{"compound": "MgSiO3", "space_group": "C2/m", "system": "+1.6% biaxial strain in the (001) plane", "experiment": "unstrained MgSiO3 (Pbca): volume = 10.39 Å³/atom (diffraction)", "method": "rigid-ion Morse (force field)", "volume [A^3/atom]": 10.4}
{"compound": "Pb3SnO", "space_group": "Pm-3m", "system": "using the Ca3SnO cell parameters", "method": "MACE-MPA-0 (machine-learned potential)", "remark": "without LO-TO splitting", "top zone-centre optical mode [cm⁻¹]": 240}